DFT results

As measured, SnS (Pnma) has a volume of 24.31 Å³/atom (diffraction). r2SCAN+rVV10 gives tin monosulfide (SnS) in P63mc a volume of 26.2 Å³ per atom. DFT-r2SCAN predicts that Li2Na3Ge2S5 in P-1 has a formation energy from the elements of -1.10 eV/atom.